First-principles data

Calculations on FePd3 (space group No. 123) with EAM (force field) (remark: not the ground state) yield an incompressibility of 186 GPa. When FePd3 (atomically ordered cubic (Cu3Au type), Pm-3m) is measured, the bulk modulus is 183 GPa (high-pressure powder neutron diffraction). Calculations on Y2CuGa8 (space group No. 123) with PET-OMat-S (machine-learned potential) yield an incompressibility of 65 GPa. Calculations on PdSi (space group No. 198) with DFT (PBEsol) yield an incompressibility of 173 GPa. With revPBE, we obtain for ScGaO3 (space group No. 155) an incompressibility of 170 GPa. With DFT-LDA, we obtain for rocksalt CdO an incompressibility of 162 GPa. In the lab, it shows a bulk modulus of 148 GPa (halite, static compression). Calculations on Pt7Sb (space group No. 225) with PET-OMat-S (machine-learned potential) yield an incompressibility of 203 GPa. With SevenNet-l3i5 (machine-learned potential), we obtain for CoNi2SO6 (space group R3) an incompressibility of 110 GPa. Calculations on BiCrO3 (space group R32) with DFT (r2SCAN) yield an incompressibility of 158 GPa. Calculations on zincblende Si0.5Ge0.5 with DFT (PBE) yield an incompressibility of 75 GPa. Calculations on NbP (space group No. 187) (using the WP cell parameters) with DFT (PBEsol) yield an incompressibility of 281 GPa. When unstrained NbP (I41md) is measured, the bulk modulus is 207 GPa (synchrotron XRD in a diamond anvil cell). With r²SCAN+rVV10, we obtain for L12 NbRu3 (space group Pm-3m) an incompressibility of 295 GPa. Calculations on Au (space group Fm-3m) with DFT (r2SCAN) yield an incompressibility of 156 GPa. Experimentally, it has a bulk modulus of 173 GPa. With MACE-MPA-0+D3(BJ) (machine-learned potential), we obtain for InGaAl2O6 (space group R3) an incompressibility of 201 GPa. Calculations on ordered Al0.25In0.75Bi (space group No. 215) with DFT (PBE) yield an incompressibility of 32 GPa. Calculations on W4Nb (space group No. 166) with PET-OMAD-S (machine-learned potential) yield an incompressibility of 265 GPa. Calculations on wurtzite GaAs with GFN1-xTB (tight binding) yield an incompressibility of 56 GPa. In experiments on GaAs (cubic, F-43m), the bulk modulus is 75 GPa.